PBEsol predicts that ordered Ge0.25Si0.75O2 (space group Immm) (+0.75% (001) biaxial strain) has a longest Ge–neighbour distance in the first coordination sphere of 1.880 angstrom and an out-of-plane strain normal to (001) of -0.222 %.
PET-OMAD-S (machine-learned potential) gives Hf5CN4 (space group R-3m) (-3.6% (0001) biaxial strain, out-of-plane dimension fixed) a strain-induced change in total energy of 59.57 meV atom⁻¹ and an average in-plane stress (tensile positive) of -24.84 GPa.
PET-MAD-S 1.6+D3(BJ) (machine-learned potential) predicts that ordered Ga0.5Al0.5N (space group P3m1) (+0.8% (0001) biaxial strain) has a mean atomic volume of 10.9 Å^3/atom.
TPSS gives cubic Rb2TeI6 a calculated bandgap of 1.49 eV. Measurements on Rb2TeI6 (P4/mnc) find an optical gap of 1.43 eV (optical).
PBEsol predicts that HfSn3O8 (space group P2) has a density ρ of 7.644 g/cc, an average nearest-neighbor distance of 2.037 angstrom, an a of 4.808 angstrom, a cell parameter along the b axis of 5.728 angstrom, a cell parameter along the c axis of 5.227 angstrom and a ∠(a, c) of the conventional cell of 90.76 °.
PBE gives Ni (-1.5% (111) biaxial strain, out-of-plane dimension fixed) a D(E) averaged from about 0.2 eV below to about 0.2 eV above E_F of 1.532 states/eV per atom, an average Fermi velocity of 3.010 10⁵ m/s, a spin polarization near the Fermi level of -78.46 %, a maximum site-projected spin moment of 0.657 Bohr magnetons, a strain-induced change in total energy of 7.293 meV atom⁻¹ and an average in-plane stress (tensile positive) of -7.803 GPa. In experiments on unstrained Ni (fcc, Fm-3m), the ordered moment is 0.6 μB (for Ni, 0 K, neutron diffraction).
PET-OMat-S (machine-learned potential) gives HfTaSi4 (space group F222) a formation energy per atom of -0.46 eV atom⁻¹.
SevenNet-0 (machine-learned potential) predicts that WMo2N3 (space group C2/m) (+2.4% [001] uniaxial strain, lateral dimensions fixed) has a strain-induced change in total energy of 14.42 meV atom⁻¹ and a uniaxial stress (tension positive) of 18.40 GPa.